CsInZnSe2 (space group No. 67) was studied in GAM (remark: doubtful: it includes the strain energy of another functional's geometry), where its enthalpy of formation equals -0.46 eV/atom.
MgTl2Se4 (space group No. 111) was studied in GGA-PBEsol, where its enthalpy of formation equals -0.43 eV/atom.
LaCo (space group No. 194) (-0.5% biaxial strain in the (0001) plane) was studied in LDA, where its electronic density of states near the Fermi level (within about 0.2 eV) equals 0.778 states/eV per atom, its average Fermi velocity equals 3.400 10⁵ m/s, its DOS spin polarization near EF equals -11.16 %, its maximum spin magnetic moment on a single atom equals 0.571 μB, its elastic strain energy equals -13.28 meV per atom and its half-trace of the in-plane stress tensor (compression negative) equals -0.578 GPa.
V4Ta5 (space group No. 139) was studied in GAM, where its electronic density of states near the Fermi level (within about 0.2 eV) equals 1.567 states/eV per atom.
Within EV93, Na3Mn2BiO6 (space group No. 5) (+1.5% biaxial strain in the (001) plane) is found to have a maximum spin magnetic moment on a single atom of 3.594 μB.
Within GGA-PBEsol, Ba2ZnAl (space group No. 44) (-1.5% biaxial strain in the (100) plane) (remark: doubtful: the k-mesh, or the interpolation on it, may be too coarse) is found to have an electronic density of states near the Fermi level (within about 0.2 eV) of 0.776 states/eV per atom, an average Fermi velocity of 3.605 10⁵ m/s and an elastic strain energy of 2.881 meV per atom.
Al2CuAgO4 (space group No. 187) was studied in HSE06, where its c33 equals 544.5 GPa, its c44 equals 22.65 GPa and its νH equals 0.326.
Within GGA-PBEsol, CuMnO2 (space group No. 2) is found to have a magnetic moment of 0.00 Bohr magnetons per atom.
InGa3BAs5 (space group R3m) (at 4 GPa) was studied in WC, where its electronic density of states near the Fermi level (within about 0.2 eV) equals 0.029 states/eV per atom.
Within r²SCAN, La4PbAsTe2 (space group No. 10) is found to have an average volume per atom of 33.9 Å³ per atom.
Within r²SCAN, Ba2TaO4 (space group No. 139) (+0.8% uniaxial strain along [001]) is found to have an average volume per atom of 16.1 Å³ per atom.
Within r²SCAN, LaNbCo4 (space group No. 216) is found to have an average volume per atom of 13.9 Å³ per atom.
Within LDA, rutile SnO2 (space group P42/mnm) (-2.25% biaxial strain in the (100) plane) is found to have an average volume per atom of 12.0 Å³ per atom. Experiment gives unstrained SnO2 (P42/mnm) a volume of 11.92 Å³/atom (diffraction).
Within r2SCAN+D3(BJ), AgAuS2 (space group C2/m) is found to have a smallest first-neighbour distance of gold of 2.374 Å and a distance from gold to the furthest atom in its first coordination sphere of 2.374 Å.
Within r²SCAN, Sb2S3 (space group No. 167) (at 1 GPa) is found to have an energy at which optical absorption first reaches 10 per micrometre of 1.861 eV, a R at 589 nm of 40.69 %, a refractive index at 589 nm of 4.370, an extinction coefficient at 589 nm of 0.797, a refractive index at 193 nm of 1.107 and an extinction coefficient at 193 nm of 1.742. Experiment gives Sb2S3 (amorphous) at ambient pressure a refractive index of 2.943 (at 800 nm, ellipsometry).
MgCd6S7 (space group No. 160) (+1.5% biaxial strain in the (0001) plane) was studied in GGA-PBEsol, where its harmonic average of the effective mass of holes over crystal directions equals 0.368 m_0, its elastic strain energy equals 2.946 meV per atom and its half-trace of the in-plane stress tensor (compression negative) equals 1.424 GPa.